First-principles data

Within PBEsol, MnFePd6 (space group #225) is found to have an atomic volume of 14.1 A^3/atom.

Within PBEsol, Sc2InAlN4 (space group #119) ((100) plane strained biaxially by -0.8%) is found to have an atomic volume of 10.9 A^3/atom.

Within PET-OMat-S (machine-learned potential), enargite Cu3AsS4 ((001) plane strained biaxially by -0.5%) is found to have an atomic volume of 18.5 A^3/atom. Measurements on unstrained Cu3AsS4 (Pmn21) find a volume of 18.27 Å³/atom (diffraction).

TiVO4 (space group I-4m2) (at 12 GPa) was studied in MACE-MPA-0 (machine-learned potential), where its atomic volume equals 10.9 A^3/atom.

B2PN (space group #115) ((001) plane strained biaxially by -0.8%) was studied in r²SCAN, where its atomic volume equals 8.6 A^3/atom.

Within PBEsol, Cu2ZnHfSe4 (space group #82) (uniaxially strained by -1% along [001]) is found to have an atomic volume of 22.4 A^3/atom.

Sc7InN8 (space group #12) ((010) plane strained biaxially by -0.5%) was studied in PBE, where its atomic volume equals 11.6 A^3/atom.

Within PBEsol, CdHgTe2 (space group #156) is found to have an atomic volume of 34.5 A^3/atom.

Within PBE, PtCoSi (space group #156) is found to have an atomic volume of 13.4 A^3/atom.

MoPt2-type VPt2 (space group Immm) (-1.2% biaxial strain in the (100) plane) was studied in MEAM (force field), where its atomic volume equals 14.1 A^3/atom. In the lab, unstrained VPt2 (Immm) shows a volume of 14.39 Å³/atom (diffraction).

Within PET-MAD-S 1.6 (machine-learned potential), rock-salt HfC (space group Fm-3m) is found to have an atomic volume of 12.5 A^3/atom.

SrBaPb2S6 (space group #121) (under an applied pressure of 3 GPa) was studied in PET-OMAD-S (machine-learned potential), where its atomic volume equals 26.2 A^3/atom.

AgCu2N (space group #123) was studied in PBEsol, where its atomic volume equals 15.1 A^3/atom.

Within SevenNet-0 (machine-learned potential), RuMnPtNi (space group Pmmm) is found to have an atomic volume of 13.2 A^3/atom.

Within PBEsol, La3Ru4Fe4B6 (space group #42) is found to have an atomic volume of 12.8 A^3/atom.

Within SevenNet-0 (machine-learned potential), Pb2ZrTiO6 (space group #25) ((010) plane strained biaxially by +1%) is found to have an atomic volume of 14.7 A^3/atom.

GeBiSbTe4 (space group #119) was studied in PBEsol, where its atomic volume equals 31.3 A^3/atom.

HfSiO4 (space group #164) was studied in PET-OMAD-S (machine-learned potential), where its atomic volume equals 22.3 A^3/atom. Experiment gives HfSiO4 (I41/amd) a volume of 10.73 Å³/atom (diffraction).

rock-salt SnS (space group Fm-3m) was studied in PW91, where its atomic volume equals 24.8 A^3/atom. Experiment gives SnS (Fm-3m) a volume of 24.39 Å³/atom (diffraction).

NbW3TiN5 (space group P3m1) was studied in MACE-MPA-0 (machine-learned potential), where its atomic volume equals 10.0 A^3/atom.

Within MACE-MPA-0 (machine-learned potential), LiYSe2 (space group #166) is found to have an atomic volume of 23.4 A^3/atom.

Al2B3N3P2 (space group Cm) (at 20 GPa) was studied in PBE, where its atomic volume equals 9.3 A^3/atom.

Within MS2, antifluorite Na2Se (space group Fm-3m) (-2% uniaxial strain along [001]) is found to have an atomic volume of 25.5 A^3/atom. In the lab, unstrained Na2Se (Fm-3m) shows a volume of 26.31 Å³/atom (diffraction).

Within optB88-vdW, TaRu (space group P4/mmm) (at 3 GPa) is found to have an atomic volume of 15.8 A^3/atom. Experimentally, TaRu (P4/mmm) at ambient pressure has a volume of 15.37 Å³/atom (diffraction).

Within MACE-MPA-0 (machine-learned potential), BaCaHf2O6 (space group #225) is found to have an atomic volume of 14.3 A^3/atom.

MoAl3 (space group I4/mmm) was studied in r²SCAN, where its atomic volume equals 14.9 A^3/atom. In the lab, MoAl3 (Cm) shows a volume of 15.11 Å³/atom (diffraction).

Within LDA, NiTa2O6 (space group #136) (antiferromagnetic order between adjacent (001) planes) is found to have an atomic volume of 10.9 A^3/atom. When NiTa2O6 (P42/mnm) is measured, the volume is 11.33 Å³/atom (diffraction).

Within PBE, CsNaGeAs2 (space group Ima2) is found to have an atomic volume of 35.8 A^3/atom.

ScCu2 (space group #139) (under an applied pressure of 5 GPa) was studied in PBEsol, where its atomic volume equals 14.0 A^3/atom.

Within rev-vdW-DF2, In2NP (space group #187) is found to have an atomic volume of 24.9 A^3/atom.

Cu6SeO5 (space group #156) (under an applied pressure of 1.5 GPa) was studied in PBE, where its atomic volume equals 13.1 A^3/atom.

Within rev-vdW-DF2, 1T-PtSe2 ((0001) plane strained biaxially by -1%) is found to have an atomic volume of 20.9 A^3/atom. When unstrained PtSe2 (P-3m1) is measured, the volume is 20.18 Å³/atom (diffraction).